{"compound": "Pd3Au2Ge", "space_group": "Cmmm, orthorhombic", "method": "DFT (r2SCAN)", "volume per atom [A^3/atom]": 15.8}
{"compound": "BaCuSn2", "space_group": "Cmcm, orthorhombic", "method": "DFT (r2SCAN)", "volume per atom [A^3/atom]": 27.4}
{"compound": "BaCoGa3", "space_group": "Pm-3m, cubic", "method": "DFT (r2SCAN)", "volume per atom [A^3/atom]": 20.5}
{"compound": "K2CuAuBr6", "space_group": "I4/mmm, tetragonal", "method": "r2SCAN+rVV10", "volume per atom [A^3/atom]": 29.6}
{"compound": "Fr3Ca2At2Br5", "space_group": "I4/mmm", "method": "r2SCAN+rVV10", "volume per atom [A^3/atom]": 41.7}
{"compound": "Ba2MgAsP", "space_group": "Cmc2_1, orthorhombic", "method": "r2SCAN+rVV10", "volume per atom [A^3/atom]": 31.2}
{"compound": "BaZrSe3", "space_group": "Pnma", "method": "r2SCAN+rVV10", "volume per atom [A^3/atom]": 27.3}
{"compound": "VFeAlC", "space_group": "P-3m1, trigonal", "method": "DFT (r2SCAN)", "volume per atom [A^3/atom]": 11.2}
{"compound": "SrLa3Cr4O12", "space_group": "Cm, monoclinic", "method": "r2SCAN+U", "volume per atom [A^3/atom]": 11.6}
{"compound": "C14H16N4S2Si", "space_group": "P-1", "method": "r2SCAN+rVV10", "volume per atom [A^3/atom]": 10.3}
{"compound": "La2WTe6O18", "space_group": "P3c1", "method": "r2SCAN+rVV10", "volume per atom [A^3/atom]": 14.9}
{"compound": "ScPd2Cu3", "space_group": "C2/c, monoclinic", "method": "DFT (r2SCAN)", "volume per atom [A^3/atom]": 14.1}
{"compound": "Cu8Ga2Si", "space_group": "C2/m, monoclinic", "method": "DFT (r2SCAN)", "volume per atom [A^3/atom]": 12.1}
{"compound": "RbTlAl2Cl8", "space_group": "R-3, rhombohedral", "method": "r2SCAN+rVV10", "volume per atom [A^3/atom]": 28.9}
{"compound": "Fr4NpO5", "space_group": "I4", "method": "r2SCAN+U", "volume per atom [A^3/atom]": 25.7}
{"compound": "Na6Si2Se7", "space_group": "C2/c", "method": "r2SCAN+rVV10", "volume per atom [A^3/atom]": 25.1, "experimental value": "volume = 25.80 Å³/atom (diffraction)"}
{"compound": "Rh2ZrGa", "space_group": "Fm-3m, cubic", "method": "DFT (r2SCAN)", "volume per atom [A^3/atom]": 15.6}
{"compound": "BaAuGeTe3", "space_group": "P2_1/m, monoclinic", "method": "r2SCAN+rVV10", "volume per atom [A^3/atom]": 31.1}
{"compound": "Zr8Co3Zn", "space_group": "C222", "method": "DFT (r2SCAN)", "volume per atom [A^3/atom]": 18.8}
{"compound": "Y3ReO7", "space_group": "C222_1, orthorhombic", "method": "DFT (r2SCAN)", "volume per atom [A^3/atom]": 13.2}
{"compound": "LiMnAlO4", "space_group": "Imma, orthorhombic", "method": "r2SCAN+U", "volume per atom [A^3/atom]": 9.3}
{"compound": "Sr4CuMn2O9", "space_group": "P1, triclinic", "method": "r2SCAN+U", "volume per atom [A^3/atom]": 13.0}
{"compound": "SrMgCuSi2", "space_group": "I-4m2", "method": "DFT (r2SCAN)", "volume per atom [A^3/atom]": 19.6}
{"compound": "TlCaRhF6", "space_group": "Imma, orthorhombic", "method": "DFT (r2SCAN)", "volume per atom [A^3/atom]": 18.0}